At the r²SCAN level, SnGe5S2Te4 [#8] (remark: without LO-TO splitting) shows a highest-frequency Γ mode without LO–TO splitting of 225 cm⁻¹.
According to SevenNet-0 (machine-learned potential), Mg2CdPt3Zn2 [#71] (remark: without LO-TO splitting) has a highest-frequency Γ mode without LO–TO splitting of 240 cm⁻¹.
At the r²SCAN level, Hf2Mn3Ga [#166] (+1% biaxial strain in the (0001) plane, other dimensions held) (remark: without LO-TO splitting) shows a highest-frequency Γ mode without LO–TO splitting of 339 cm⁻¹.
At the HSE06 level, Na2SnGeCl6 [R3] (remark: without LO-TO splitting) shows a highest-frequency Γ mode without LO–TO splitting of 303 cm⁻¹.
According to r2SCAN+rVV10, ZrReSeTe3 [#156] (remark: without LO-TO splitting) has a highest-frequency Γ mode without LO–TO splitting of 260 cm⁻¹.
At the r²SCAN level, Zn3CdO2S2 [#5] (+1% biaxial strain in the (001) plane) (remark: without LO-TO splitting) shows a highest-frequency Γ mode without LO–TO splitting of 465 cm⁻¹.
According to HSE12+SOC, B2 AuMg (+1.5% biaxial strain in the (001) plane) (remark: doubtful: the k-mesh, or the interpolation on it, may be too coarse; without LO-TO splitting) has a highest-frequency Γ mode without LO–TO splitting of 196 cm⁻¹.
According to HISS, Ag2CdSiSeTe3 [#8] (-3.6% biaxial strain in the (100) plane) (remark: without LO-TO splitting) has a highest-frequency Γ mode without LO–TO splitting of 420 cm⁻¹.
At the PBEsol level, Ga4SiO8 [C2/m] (+3% biaxial strain in the (001) plane) (remark: without LO-TO splitting) shows a highest-frequency Γ mode without LO–TO splitting of 839 cm⁻¹.
According to r²SCAN, Rh7Ga [#225] (+2.4% uniaxial strain along [001]) (remark: without LO-TO splitting) has a highest-frequency Γ mode without LO–TO splitting of 259 cm⁻¹.
At the r²SCAN level, chalcopyrite AgGaSe2 (at 1.5 GPa) (remark: without LO-TO splitting) shows a highest-frequency Γ mode without LO–TO splitting of 250 cm⁻¹. In experiments on AgGaSe2 (I-42d) at ambient pressure, the highest zone-centre phonon is 254.8 cm⁻¹ (Raman scattering).
At the r²SCAN level, Hf2NbBi [#123] (remark: without LO-TO splitting) shows a highest-frequency Γ mode without LO–TO splitting of 199 cm⁻¹.
At the SevenNet-0 (machine-learned potential) level, CdNiC2O6 [#148] (+2% biaxial strain in the (0001) plane, other dimensions held) (remark: without LO-TO splitting) shows a highest-frequency Γ mode without LO–TO splitting of 1327 cm⁻¹.
At the LDA level, Zr2CO [R-3m] (remark: without LO-TO splitting) shows a highest-frequency Γ mode without LO–TO splitting of 655 cm⁻¹.
At the PBEsol level, LaLuCu2O2Te2 [P4mm] (remark: without LO-TO splitting) shows a highest-frequency Γ mode without LO–TO splitting of 453 cm⁻¹.
According to PBEsol, Ge3Si2C3 [#42] (remark: without LO-TO splitting) has a highest-frequency Γ mode without LO–TO splitting of 725 cm⁻¹.
At the SevenNet-l3i5 (machine-learned potential) level, rutile MoO2 [#136] (+1.2% shear strain between [110] and [001]) (remark: without LO-TO splitting) shows a highest-frequency Γ mode without LO–TO splitting of 815 cm⁻¹. In the lab, MoO2 (monoclinic, P21/c) shows a highest zone-centre phonon of 740 cm⁻¹ (film, Raman spectroscopy).
According to r²SCAN, IrPdO4 [#65] (+2.25% biaxial strain in the (001) plane) (remark: without LO-TO splitting) has a highest-frequency Γ mode without LO–TO splitting of 681 cm⁻¹.
At the LDA level, InAsO4 [I41/a] (remark: without LO-TO splitting) shows a highest-frequency Γ mode without LO–TO splitting of 799 cm⁻¹.
At the r²SCAN level, ordered Si0.25Ge0.75O2 [#81] (remark: without LO-TO splitting) shows a highest-frequency Γ mode without LO–TO splitting of 1046 cm⁻¹.
According to SG4, Y3ScO [#221] (remark: without LO-TO splitting) has a highest-frequency Γ mode without LO–TO splitting of 321 cm⁻¹.
According to MACE-MPA-0 (machine-learned potential), CsCl-type RhGa (remark: without LO-TO splitting) has a highest-frequency Γ mode without LO–TO splitting of 159 cm⁻¹.
At the PET-OMat-S (machine-learned potential) level, AgTi2As3 [#115] (remark: without LO-TO splitting) shows a highest-frequency Γ mode without LO–TO splitting of 235 cm⁻¹.
At the rev-vdW-DF2 level, GaAl2BAs4 [#156] (remark: without LO-TO splitting) shows a highest-frequency Γ mode without LO–TO splitting of 593 cm⁻¹.